Computed values

crystal, symmetry, case, theory, remark, result, measured
AuBr, -, "I-for-Br substitution in a sheet, 1 in 18", r2SCAN+D3(BJ)-ATM, doubtful: it includes the strain energy of another functional's geometry, ΔE_sub 0.04 eV, -
La2Ti2SiO9, #12, -, PBEsol, -, a-axis length 16.95 Å; b 5.720 Å; lattice constant c 7.604 Å, "a = 17.029, b = 5.742, c = 7.631 Å (diffraction structure determination, on the paper's own axes)"